Simulation summary

Within PBEsol, Ta2TiO6 (C2/m) (C2/m atomic arrangement with 33% mixed pairs) (remark: doubtful) is found to have a mean atomic volume of 11.3 A^3/atom.

Within MS-B86bl, TiMo3Ge8 (Pm) is found to have a DOS within ~0.4 eV of E_F of 0.404 states/eV per atom.

GeAs4STe6 (P-3m1) was studied in r2SCAN+rVV10, where its m_e* equals 0.19 m0.

Within TASK, ZnGeIn2O5 (P3m1) (remark: doubtful) is found to have a directional harmonic mean hole mass ⟨1/m_h*⟩⁻¹ of 1.780 m0.

TaMoIrRh (Pmmm) (in the WMoIrRh lattice) was studied in OFR2, where its DOS within ~0.2 eV of E_F equals 0.765 states/eV per atom.

Within LDA, ZrTaSTe3 (P3m1) is found to have a DOS within ~0.2 eV of E_F of 0.673 states/eV per atom.

Within WC, NaLaRuH6 (F-43m) (remark: without LO-TO splitting) is found to have a highest-frequency Γ mode without LO–TO splitting of 1795 cm^-1.

Within PBEsol, W2CoPt9 (P4/mmm) is found to have a transverse sound velocity v_t of the polycrystalline aggregate of 2.327 km s⁻¹ and a Θ_D (elastic) of 316.5 K.

Sc2S2Se (R3m) was studied in r2SCAN+D3(BJ), where its directional harmonic mean hole mass ⟨1/m_h*⟩⁻¹ equals 0.869 m0, its Hill-averaged shear modulus G_H equals 24.73 GPa, its Hill Young's modulus E_H equals 61.72 GPa, its stiffness matrix element C11 equals 121.4 GPa and its stiffness matrix element C12 equals 30.70 GPa.

Within HSE06+D3(BJ), C5H13N3O3 (P-1) (remark: doubtful) is found to have a m_e* of 5.71 m0.

NbCo2Pt (Fm-3m) was studied in LDA, where its net magnetization equals 0.03 μB/atom.

silica (SiO2) (P2_1) (+1.5% [100]/[010] shear strain) was studied in DD-PBE0, where its computed band gap equals 10.30 eV. In the lab, unstrained SiO2 (amorphous, fused silica) shows a band gap of 9.0 eV (298 K).

Within MS2, SrAlGeH (P3m1) (+1% biaxial strain parallel to (10-10)) is found to have a mean atomic volume of 19.7 A^3/atom.

TiMnPd6 (P4/mmm) (at 10 GPa) was studied in HSE06, where its DOS within ~0.2 eV of E_F equals 0.464 states/eV per atom, its spin polarisation in the vicinity of the Fermi level equals -10.01 %, its Hill-averaged shear modulus G_H equals 70.40 GPa, its Hill Young's modulus E_H equals 190.3 GPa, its stiffness matrix element C11 equals 255.6 GPa and its stiffness matrix element C12 equals 192.9 GPa.

ordered Zn0.2Cd0.2Hg0.6S0.4Te0.6 (Pm) (+1% biaxial strain parallel to (001)) was studied in r2SCAN, where its computed band gap equals 0.00 eV.

Within BEEF-vdW, CuCoSnS4 (Imma) (remark: doubtful) is found to have a m_e* of 0.62 m0.

Within vdW-DF3-opt1, Zr2RuSi3 (P63/mmc) is found to have a mean atomic volume of 15.2 A^3/atom.

Within DD-PBE0, phosphorus trioxide (P2O3) (Cmc2_1) is found to have a computed band gap of 6.67 eV.

YCuS2 (C2/m) was studied in HSE06, where its mean atomic volume equals 20.8 A^3/atom. When YCuS2 (Pnma) is measured, the volume is 21.06 Å³/atom (diffraction).

WNi5Al4 (P4/mmm) (+3% biaxial strain parallel to (001)) was studied in r2SCAN+SOC, where its DOS within ~0.2 eV of E_F equals 0.603 states/eV per atom.

Within HSE06, Y4Al5Zn (Amm2) is found to have a mean atomic volume of 22.4 A^3/atom.

carbon diselenide (CSe2) (P4_2/mnm) (+1.5% [110]/[001] shear strain) was studied in r2SCAN+D3(BJ), where its m_e* equals 1.13 m0.

NbWAu8 (P4/m) (in the NbWPd8 lattice) was studied in PBEsol, where its computed band gap equals 0.00 eV.

Within LDA, YZnIn (C2/m) (remark: doubtful: it includes the strain energy of another functional's geometry) is found to have a formation energy per atom of -0.52 eV per atom.